First-principles data

Crystal; Symmetry; System; Method; Remark; Result; experimental value
trigonal Cu2ErLaSi2; P-3m1, #164; -; HISS; -; "average DOS within approximately ±0.2 eV of the Fermi level 0.195 states/eV per atom; degree of spin polarisation around E_F 12.16 %; maximum spin magnetic moment on a single atom 3.024 Bohr magnetons"; -
monoclinic Al2Se3S2; Cm, #8; on the lattice of In2Se3S2; r2SCAN+D3(BJ); -; electron band mass 0.32 m_0; -
tetragonal CdBaNaSb; P4/nmm, #129; -; HSE06; -; atomic volume 33.6 Å^3/atom; -
cubic Mn; Fm-3m, #225; at 10 GPa; HSE06; -; theoretical band gap E_g 0.00 eV; Mn (β, P4132) at ambient pressure: band gap = 0 eV (metallic, no gap)
cubic Cu2RbCsH4; F-43m, #216; -; HSE06; -; theoretical band gap E_g 3.56 eV; -
Hf2Ti2In; Pmmm; -; r2SCAN; -; theoretical band gap E_g 0.00 eV; -
tetragonal SnPb3Se2Te2; P4/mmm, #123; +1.5% uniaxial strain along [110]; r2SCAN; -; ⟨ε_⊥⟩ -0.101 %; -
Ti3TaZn2C2; P3m1; -; PBEsol; -; "average DOS within approximately ±0.2 eV of the Fermi level 0.621 states/eV per atom; G_H 79.53 GPa; Hill-averaged Young's modulus 201.8 GPa; elastic stiffness constant C11 295.8 GPa; elastic stiffness constant C12 75.69 GPa; elastic stiffness constant C13 86.08 GPa"; -
orthorhombic Pt2Nb; Immm, #71; -; vdW-DF2; -; atomic volume 17.5 Å^3/atom; volume = 15.60 Å³/atom (diffraction)
triclinic Co8P8Te5Se3; P1, #1; -2% biaxial strain in the (001) plane; GLLB-SC; -; theoretical smallest valence-to-conduction band gap at the same k-point 0.725 eV; -
monoclinic C3H6N6O5; P2_1/c, #14; -; TM; doubtful; orientationally averaged effective hole mass (harmonic average) 7.550 m_0; -
orthorhombic UGe2; Cmmm, #65; +4.5% biaxial strain in the (100) plane; PBEsol+SOC; -; "average DOS within approximately ±0.2 eV of the Fermi level 1.770 states/eV per atom; maximum spin magnetic moment on a single atom 1.487 Bohr magnetons; maximum on-site orbital magnetic moment (absolute value) 1.752 Bohr magnetons"; unstrained UGe2 (orthorhombic, Cmmm): ordered moment = 1.5 μB (single crystal, for U)
orthorhombic AgNb5; Cmmm, #65; +1.6% uniaxial strain along [001]; PBEsol; -; atomic volume 17.4 Å^3/atom; -
MgAlInHfO6; R3; -; HSE06; -; atomic volume 10.9 Å^3/atom; -
Pd5AuAgIn5; Cm; -1% biaxial strain in the (100) plane; r2SCAN; -; "lattice parameter along the a axis 9.719 Å; unit-cell parameter b 5.588 Å; lattice constant c 8.979 Å; density ρ 9.609 g/cm3; average nearest-neighbor distance 2.742 Å; distance from palladium to the closest atom in its first coordination shell 2.710 Å"; -
Au6In2SnSb; P-6m2; -; PBEsol; -; average DOS within approximately ±0.2 eV of the Fermi level 0.461 states/eV per atom; -
tetragonal AlAu6Zr; P4/mmm, #123; -; HSE06; -; average DOS within approximately ±0.2 eV of the Fermi level 0.408 states/eV per atom; -
trigonal AuPt2Sr6; P-31m, #162; -2.4% biaxial strain in the (0001) plane; r2SCAN; doubtful: the k-mesh, or the interpolation on it, may be too coarse; average DOS within approximately ±0.2 eV of the Fermi level 0.481 states/eV per atom; -
Co3Cu; P-6m2; +0.8% biaxial strain in the (0001) plane; rSCAN; -; "average DOS within approximately ±0.2 eV of the Fermi level 0.894 states/eV per atom; ⟨v_F⟩ 2.980 10⁵ m/s; degree of spin polarisation around E_F -69.91 %; maximum spin magnetic moment on a single atom 1.800 Bohr magnetons"; -
tetragonal Re3P; I-4, #82; -; SevenNet-l3i5 (machine-learned potential); -; atomic volume 14.1 Å^3/atom; -
orthorhombic ZnPb2CdO4; Imm2, #44; -; revTPSS; -; theoretical band gap E_g 1.38 eV; -
monoclinic C2H6Se6; P2_1/c, #14; -; HSE06+D3(BJ); -; theoretical band gap E_g 1.03 eV; -
cubic Co2TaMg; Fm-3m, #225; -; PBEsol; -; "density ρ 10.14 g/cm3; average nearest-neighbor distance 2.581 Å; lattice parameter along the a axis 5.960 Å; mean Co-site bond distance (CN = 8) 2.581 Å"; -
hexagonal PtMn3Nb2; P6_3/mmc, #194; -; HISS; doubtful: it relaxed to a cell whose proportions differ from the given one's by over 8%; theoretical band gap E_g 0.00 eV; -
monoclinic Cd3MgTe4; Pc, #7; -; rev-vdW-DF2; doubtful: it includes the strain energy of another functional's geometry; total energy with respect to the I-42m-ordered phase -0.210 meV atom⁻¹; -
Ge3Bi2Te6; R3m; -; HSE06; -; theoretical band gap E_g 0.00 eV; Ge3Bi2Te6 (R-3m): band gap = 0.24 eV (0 K, intrinsic conductivity against temperature)
tetragonal AlIrO4; I4_1md, #109; at 10 GPa; r2SCAN; -; "lattice parameter along the a axis 6.188 Å; lattice constant c 5.923 Å; density ρ 8.293 g/cm3; average nearest-neighbor distance 1.869 Å; distance from iridium to the closest atom in its first coordination shell 1.898 Å; longest center-to-vertex distance in the Ir coordination polyhedron 1.962 Å"; -
monoclinic AgI4; C2/m, #12; -; LAK; doubtful: the average over energy may be far from the value at the Fermi level itself, and can even change the other way; average DOS within approximately ±0.2 eV of the Fermi level 0.427 states/eV per atom; -
rhombohedral Ge3Te4; R-3m, #166; -; rev-vdW-DF2; doubtful; average DOS within approximately ±0.2 eV of the Fermi level 0.571 states/eV per atom; -
orthorhombic Ru2RhNiMg4Sb4; I222, #23; -; HISS; -; average DOS within approximately ±0.4 eV of the Fermi level 0.337 states/eV per atom; -
orthorhombic MgPb2S3; Amm2, #38; -; SevenNet-0 (machine-learned potential); without LO-TO splitting; maximum zone-center phonon frequency (no LO-TO splitting) 296 cm^-1; -
orthorhombic Al2NiCuRh2; Cmmm, #65; -; PBEsol; -; heat of formation -0.24 eV atom⁻¹; -